Computed values

Compound	Space group	Case	Functional	Remark	Result	expt.
CdCu3S4	#156	-	PET-MAD-S 1.6 (machine-learned potential)	-	bulk modulus 79 GPa	-
Cd5S3Se2	R3m	at 2 GPa	PBEsol	-	mean electron effective mass 0.09 electron masses	-
CdGeIn2O6	#187	-	PBEsol	-	volume 13.1 Å³ per atom	-
layered Li2MnO3	C2/m	+1.6% uniaxial strain along [010], other dimensions held	LDA	-	largest spin moment on one atom 2.527 μB; energy relative to the unstrained cell 1.509 meV/atom; uniaxial stress, positive in tension 4.546 GPa	unstrained Li2MnO3 (C2/m): ordered moment = 2.296 μB (single crystal, for Mn, 10 K, single-crystal neutron diffraction)
B1 CHf	-	-	PBE	-	density 12.56 g/cm³; mean distance to the nearest neighbour 2.326 Å; lattice constant a 4.652 Å; mean distance from the Hf site to its 6 nearest neighbours 2.326 Å	density = 12.6 g/cm³ (theoretical density), a = 4.643 Å (NaCl type)
hübnerite (MnO4W)	-	ferromagnetically ordered	PBE0	-	computed band gap 2.99 eV	-
ordered ReS1.5Se0.5	-	two-dimensional structure	HSE06	doubtful: this k-mesh is coarse for a metal	work function 4.82 eV	-
VPtTe4	P2/m	-	PBE+D3(BJ)	-	lattice constant a 5.624 Å; lattice constant b 3.830 Å; lattice constant c 6.842 Å; density 8.524 g/cm³; mean distance to the nearest neighbour 2.690 Å; β of the conventional cell 90.88 °	-